Task: estimate the PBEsol result for orthorhombic V2MoO8 in No. 35 (-0.75% uniaxial strain along [010]).
Answer: cell volume per atom 13 Å³ per atom
When unstrained V2MoO8 (Cmm2) is measured, the volume is 13.18 Å³/atom (diffraction).

Task: estimate the r²SCAN result for monoclinic K3NaZn2Se4 in No. 8.
Answer: cell volume per atom 28 Å³ per atom

Task: estimate the PBEsol result for orthorhombic GaAl3N4 in No. 38 (-1% uniaxial strain along [100]).
Answer: cell volume per atom 11 Å³ per atom

Q: What does HSE06 give for hexagonal HfNiAs in No. 194?
A: The cell volume per atom is 16 Å³ per atom.

Task: estimate the MACE-MPA-0 (machine-learned potential) result for hexagonal NbNiB in No. 189.
Answer: cell volume per atom 11 Å³ per atom
Experimentally, NbNiB (Cmcm) has a volume of 11.41 Å³/atom (diffraction).

Q: What does PBEsol give for monoclinic Co2InGe2 in No. 12?
A: The cell volume per atom is 15 Å³ per atom.

Q: What does LAK give for Sc3Ir2Zn in P4/mmm?
A: The cell volume per atom is 18 Å³ per atom.

Task: estimate the PBEsol result for Zr3In in Pm-3n.
Answer: cell volume per atom 22 Å³ per atom
In experiments on Zr3In (Pm-3m), the volume is 22.18 Å³/atom (diffraction).

Q: What does PBEsol give for tetragonal Mg2ScCu3 in No. 123?
A: The cell volume per atom is 16 Å³ per atom.

Q: What does r²SCAN give for monoclinic SrTiF5 in No. 15 (at 1.5 GPa)?
A: The cell volume per atom is 16 Å³ per atom.

Q: What does PBEsol give for orthorhombic CrIr in No. 51?
A: The cell volume per atom is 13 Å³ per atom.

Q: What does LDA give for rhombohedral KNa2Au3Sb2 in No. 166?
A: The cell volume per atom is 24 Å³ per atom.